DFT results

trigonal Fe3Co2Ni5 (P3m1) by r²SCAN => magnetic moment 1.49 μ_B/atom
triclinic Rh4BiP3S4 (P1), P1 chemical order, 42% hetero-pairs by PBEsol => harmonic mean of the directional hole effective masses 0.453 m₀, total energy with respect to the R3-ordered phase -8.482 meV per atom
tetragonal Pt2HfGe2 (I4/mmm) by MS2 => DOS near EF (about ±0.2 eV) 0.443 states/eV per atom
orthorhombic ordered GaP0.5Sb0.5 (Pmc2_1), cell parameters taken from Al2PSb by CAM-B3LYP => calculated direct band gap 3.292 eV
In2CuAu3Sn3 (P3m1) by HSE06 (remark: doubtful: it includes the strain energy of another functional's geometry) => E_form -0.14 eV atom⁻¹
orthorhombic-I ZrO2 (Pbca), -0.8% biaxial strain in the (001) plane by PET-OMAD-S (machine-learned potential) => cell volume per atom 11.0 A^3/atom; vs measured: unstrained ZrO2 (P21/c): volume = 11.70 Å³/atom (diffraction)
monoclinic MgZnPb4Sn2Se4S4 (Pm) by v2-sregTM => calculated Eg 0.38 eV
monoclinic C8H4N2 (P2_1/c) by GAM => calculated Eg 3.41 eV
rhombohedral indium gallium zinc oxide (InGaZnO4) (R3m), biaxially strained by +1.5% in the (11-20) plane by BLYP => calculated Eg 0.88 eV; vs measured: unstrained InGaZnO4 (R-3m): band gap = 3.27 eV (powder, optical gap)
trigonal MoRuIrO6 (P-3m1), P = 2 GPa by PBEsol => cell volume per atom 9.5 A^3/atom
rhombohedral LuGaB2O6 (R-3), biaxially strained by -3% in the (0001) plane by r²SCAN => cell volume per atom 9.6 A^3/atom
rhombohedral Ca4MgIn3 (R-3m) by PBEsol => DOS near EF (about ±0.2 eV) 0.476 states/eV per atom, G_VRH 22.39 GPa, VRH-averaged elastic modulus E 55.56 GPa, elastic stiffness c11 78.04 GPa, elastic stiffness c12 19.75 GPa, elastic stiffness c13 9.35 GPa
tetragonal ordered Ge0.875Si0.125 (P-4m2), -1% uniaxial deformation along [100] by PBEsol => cell volume per atom 22.4 A^3/atom
CsRbCdFeH6 (P3m1), on the lattice of CsRbMgFeH6 by LMBJ (remark: doubtful) => harmonic mean of the directional hole effective masses 9.296 m₀
monoclinic HfZr2N3 (P2_1/m) by PBEsol (remark: without LO-TO splitting) => highest Γ-point phonon frequency 526 cm⁻¹
tetragonal Ta5Fe (P4/mmm) by MACE-MPA-0 (machine-learned potential) (remark: without LO-TO splitting) => highest Γ-point phonon frequency 214 cm⁻¹